DFT results

Hf2Ti2O [No. 123], using the Hf2Zr2O cell parameters; PBEsol (remark: without LO-TO splitting); highest Γ-point phonon frequency: 432 1/cm
CrB-type YSi, (100)-plane biaxial strain: +3%; HSE06 (remark: without LO-TO splitting); highest Γ-point phonon frequency: 305 1/cm
Ta2Si [No. 140], [100] axis strained uniaxially by +2.4%; MACE-MPA-0 (machine-learned potential) (remark: without LO-TO splitting); highest Γ-point phonon frequency: 368 1/cm
ScAlGa [No. 63]; PET-OMat-S (machine-learned potential) (remark: without LO-TO splitting); highest Γ-point phonon frequency: 317 1/cm
W5Mo4 [No. 139]; PBEsol (remark: without LO-TO splitting); highest Γ-point phonon frequency: 251 1/cm
ZrSn2 [No. 63]; HSE06 (remark: without LO-TO splitting); highest Γ-point phonon frequency: 200 1/cm
ordered SnS0.6Se0.4 [No. 71]; MACE-MPA-0 (machine-learned potential) (remark: without LO-TO splitting); highest Γ-point phonon frequency: 214 1/cm
Fr2K3I2Br3 [No. 12]; PBEsol (remark: without LO-TO splitting); highest Γ-point phonon frequency: 148 1/cm
Sc3C2 [P-3m1], at 15 GPa; HSE06 (remark: without LO-TO splitting); highest Γ-point phonon frequency: 621 1/cm
Cs4OBrI [No. 107]; r2SCAN (remark: without LO-TO splitting); highest Γ-point phonon frequency: 208 1/cm
CdMnP [No. 129]; r2SCAN (remark: without LO-TO splitting); highest Γ-point phonon frequency: 293 1/cm
AlAsSnSe [P3m1]; r2SCAN+D3(BJ) (remark: without LO-TO splitting); highest Γ-point phonon frequency: 369 1/cm
HfO2 [No. 29], +2.4% [100]/[010] shear strain; r2SCAN (remark: without LO-TO splitting); highest Γ-point phonon frequency: 744 1/cm; vs experiment: unstrained HfO2 (P21/c): highest zone-centre phonon 773 cm⁻¹ (Raman scattering)
SrCd2O3 [Cmmm]; BLYP (remark: without LO-TO splitting); highest Γ-point phonon frequency: 545 1/cm
CdZn2HgSeTe3 [No. 8], (001)-plane biaxial strain: -1%; PBEsol (remark: without LO-TO splitting); highest Γ-point phonon frequency: 189 1/cm
RhNi2Al3 [No. 123]; PBEsol (remark: without LO-TO splitting); highest Γ-point phonon frequency: 377 1/cm